Simulation summary

According to DFT-r2SCAN, hexagonal V$_{3}$GeC$_{2}$ (space group P6$_{3}$/mmc, no. 194) has a shear modulus μ of 122 GPa and a modulus of elasticity of 304 GPa.

At the DFT-r2SCAN level, hexagonal Sc$_{4}$ZrP$_{5}$ (space group P6$_{3}$/mmc, no. 194) shows a shear modulus μ of 72 GPa and a modulus of elasticity of 176 GPa.

At the DFT-r2SCAN level, cubic Ta$_{6}$GeSb (space group Pm-3, no. 200) shows a shear modulus μ of 78 GPa and a modulus of elasticity of 208 GPa.

At the DFT-r2SCAN level, orthorhombic MgAl$_{2}$O$_{4}$ (space group Imma, no. 74) shows a shear modulus μ of 131 GPa and a modulus of elasticity of 325 GPa. As measured, MgAl2O4 (Fd-3m) has a shear modulus of 106 GPa (294 K, impulse excitation of vibration). As measured, MgAl2O4 (spinel, Fd-3m) has a Young's modulus of 238 GPa (ceramic, 5% porosity).

According to DFT-PBEsol, hexagonal Hf$_{3}$Ti$_{2}$GeB$_{8}$ (space group P-6m2, no. 187) has a shear modulus μ of 195 GPa and a modulus of elasticity of 455 GPa.

At the DFT-r2SCAN level, monoclinic CuNiV$_{2}$O$_{7}$ (space group P2$_{1}$/c, no. 14) shows a shear modulus μ of 50 GPa and a modulus of elasticity of 129 GPa.

According to DFT-r2SCAN, tetragonal Zr$_{4}$Ni$_{4}$GaGe$_{2}$As (space group I-42m, no. 121) has a shear modulus μ of 85 GPa and a modulus of elasticity of 214 GPa.

According to DFT-r2SCAN, orthorhombic CuGaTeSe (space group Pmm2, no. 25) has a shear modulus μ of 29 GPa and a modulus of elasticity of 75 GPa.

At the r2SCAN+rVV10 level, trigonal ScAlCO (space group P-3m1, no. 164) shows a shear modulus μ of 76 GPa and a modulus of elasticity of 199 GPa.

At the r2SCAN+rVV10 level, HgAsP3 (space group P3m1) shows a shear modulus μ of 18 GPa and a modulus of elasticity of 46 GPa.

At the DFT-r2SCAN level, skutterudite-type NiSb$_{3}$ shows a shear modulus μ of 39 GPa and a modulus of elasticity of 101 GPa.

At the r2SCAN+rVV10 level, tetragonal Lu$_{3}$As$_{2}$Se (space group I4/mmm, no. 139) shows a shear modulus μ of 64 GPa and a modulus of elasticity of 156 GPa.

According to DFT-r2SCAN, TaVB2 (space group Amm2) has a shear modulus μ of 230 GPa and a modulus of elasticity of 547 GPa.

According to r2SCAN+U, hexagonal Li$_{2}$VO$_{2}$F (space group P6$_{3}$/mmc, no. 194) has a shear modulus μ of 100 GPa and a modulus of elasticity of 233 GPa.

At the DFT-r2SCAN level, CaRe6Si4 (space group P-6m2) shows a shear modulus μ of 112 GPa and a modulus of elasticity of 291 GPa.

At the DFT-r2SCAN level, SiO2 (space group R32) shows a shear modulus μ of 28 GPa and a modulus of elasticity of 75 GPa. When SiO2 (amorphous) is measured, the Young's modulus is 70 GPa (293 K). When SiO2 (amorphous, vitreous) is measured, the shear modulus is 31 GPa (298 K).

At the DFT-r2SCAN level, tetragonal V$_{2}$Ga$_{5}$ (space group P4/mbm, no. 127) shows a shear modulus μ of 84 GPa and a modulus of elasticity of 201 GPa.

According to r2SCAN+rVV10, tetragonal Cu$_{3}$GeS$_{4}$ (space group I-42m, no. 121) has a shear modulus μ of 34 GPa and a modulus of elasticity of 90 GPa.

At the DFT-r2SCAN level, orthorhombic Ca$_{2}$Ni (space group Pnma, no. 62) shows a shear modulus μ of 14 GPa and a modulus of elasticity of 35 GPa.

According to DFT-r2SCAN, cubic MgSc$_{3}$N$_{3}$ (space group I-43m, no. 217) has a shear modulus μ of 107 GPa and a modulus of elasticity of 257 GPa.

According to DFT-r2SCAN, Co7NiSi16 (space group Fm-3m) has a shear modulus μ of 82 GPa and a modulus of elasticity of 217 GPa.

At the DFT-r2SCAN level, hexagonal YTa$_{3}$O$_{6}$ (space group P6$_{3}$22, no. 182) shows a shear modulus μ of 115 GPa and a modulus of elasticity of 285 GPa.

At the DFT-r2SCAN level, monoclinic Sc$_{3}$TaO$_{7}$ (space group C2/m, no. 12) shows a shear modulus μ of 64 GPa and a modulus of elasticity of 169 GPa.

According to DFT (LDA), monoclinic Ru$_{2}$GaP (space group P2$_{1}$, no. 4) has a shear modulus μ of 92 GPa and a modulus of elasticity of 242 GPa.